compound & symmetry & system & method & remark & result & experimental value \\
\hline
Mg$_{2}$SiS$_{4}$ & P-3m1, No. 164 & - & DFT (PBEsol) & - & calculated minimum direct band gap 2.221 eV & - \\
InGaAl5N7 & R3m, No. 160 & - & mTASK & - & effective mass of electrons 0.40 m0 & - \\
WRe$_{2}$S$_{4}$Se$_{2}$ & P-6m2, No. 187 & - & DFT-LDA & doubtful & largest local spin magnetic moment μ$_{spin}$ 0.000 μ_B & - \\
HgZnTe2 & P63mc & - & DFT (PBEsol) & - & B$_{0}$ 44 GPa & - \\
CeCu2Si2 & I4/mmm, No. 139 & - & DFT (PBEsol) & - & volume per atom 16 Å3/atom & volume 16.59 Å³/atom (198 K, diffraction) \\
Zr$_{2}$Pt$_{2}$GaBi & I-42d, No. 122 & under biaxial strain of +2% in the (110) plane, other dimensions fixed & HSE06 hybrid DFT & - & average nearest-neighbour interatomic distance 2.703 Å; shortest Zr–neighbor distance in the first coordination shell 2.666 Å; longest Zr–neighbour distance in the first coordination sphere 3.338 Å & - \\
MgAl2GeO6 & R3 & - & rigid-ion Morse (force field) & - & volume per atom 9 Å3/atom & - \\
RbAlBiH & P3m1 & - & DFT (PBEsol) & - & θ$_{D}$^el 192.4 K & - \\
PdIn & C2/m, No. 12 & - & HSE06 hybrid DFT & - & calculated E$_{gap}$ 0.0 eV & PdIn (B2, Pm-3m): band gap 0 eV (a metal, no gap) \\
ordered InP$_{0.2}$Sb$_{0.8}$ & I-4, No. 82 & at a pressure of 3 GPa & mBEEF & - & calculated E$_{gap}$ 0.3 eV & - \\
LuAgO$_{2}$ & P6$_{3}$/mmc, No. 194 & +3.38% shear, axes [0001] and [1-100] & r2SCAN+rVV10 & - & calculated E$_{gap}$ 2.5 eV & - \\
MnCu$_{4}$S$_{5}$ & I-4, No. 82 & biaxially strained by +1% in the (001) plane & r2SCAN meta-GGA & doubtful: the smearing may have much effect on the result & magnetic moment per atom 0.1 Bohr magnetons per atom & - \\
Mn$_{4}$Co$_{3}$Al & Immm, No. 71 & - & DFT (PBEsol) & - & volume per atom 11 Å3/atom & - \\
Co$_{4}$PtCu & Pmm2, No. 25 & - & HSE06 hybrid DFT & doubtful & volume per atom 13 Å3/atom & - \\
KInI$_{3}$ & R-3, No. 148 & - & N12 & without LO-TO splitting & ω$_{max}$(Γ) 111 cm⁻¹ & - \\
MnFe$_{2}$PdCo$_{2}$ & P4mm, No. 99 & - & MACE-MPA-0 (machine-learned potential) & - & B$_{0}$ 174 GPa & - \\